First-principles data

At the PBEsol level, cubic CaF2 (+4.5% shear strain between [001] and [110]) shows an average distance from each atom to its closest neighbor of 2.311 angstrom, a d_min(F–first shell) of 2.311 angstrom and a longest F–neighbour distance in the first coordination sphere of 2.384 angstrom.
According to HSE06@PBE, GeSi5C6 (space group P3m1) has a theoretical bandgap energy of 2.65 eV.
According to RPBE, FeGe3SeSTe2 (space group Pm) (remark: not the ground state) has a DOS within ~0.2 eV of EF of 0.303 states/eV per atom, a spin polarization near EF of -89.96 % and a largest single-site spin moment (m_max) of 3.278 μ_B.
At the PBEsol level, ordered Hf0.5Ti0.5NbN2 (space group P2/m) (+1% uniaxial strain along [010]) shows a V/N of 10.5 Å^3/atom.
At the PBEsol level, Sn2BiKO6 (space group P4/mmm) (remark: doubtful) shows an average distance from each atom to its closest neighbor of 2.176 angstrom, a unit-cell edge length c of 8.090 angstrom and a mean Sn-site bond distance (CN = 6) of 2.036 angstrom.
At the PBE level, IrPd3Si4 (space group Pm) shows an enthalpy of formation of -0.59 eV per atom.
According to Stillinger-Weber (force field), Zn4S3Se (space group P3m1) (-1% uniaxial strain along [11-20]) has an E_strain of 0.496 meV/atom and a uniaxial normal stress (compression negative) of -0.771 GPa.
At the r²SCAN level, ordered YIn0.5Al0.5N2 (space group P2/m) (remark: without LO-TO splitting) shows a highest phonon wavenumber at q = 0 (without LO–TO splitting) of 642 cm^-1.
Experimentally, Ru (P63/mmc) has a density of 12.3 g/cm³ (hexagonal, 298 K) and a = 2.706 Å (hexagonal close-packed). At the PBEsol level, Ru shows a theoretical density of 12.61 g/cm³, an average distance from each atom to its closest neighbor of 2.632 angstrom, a cell length a of 2.689 angstrom, a unit-cell edge length c of 4.250 angstrom and a mean Ru-site bond distance (CN = 12) of 2.661 angstrom.
According to PBE+D3(BJ), NbScS4 (space group P2/m) (+2.25% biaxial strain in the (100) plane, other dimensions held) has an average distance from each atom to its closest neighbor of 2.471 angstrom, a d_min(Sc–first shell) of 2.547 angstrom and a longest Sc–neighbour distance in the first coordination sphere of 2.592 angstrom.
According to PBE, a sheet of HfSnSe2S2 (remark: doubtful) has a WF of 6.01 eV.
At the Tersoff (force field) level, GeSi7 (space group Amm2) (+0.5% uniaxial strain along [001]) shows a frequency of the lowest Γ-point optical mode (negative values denote imaginary frequencies) of 136.8 cm^-1.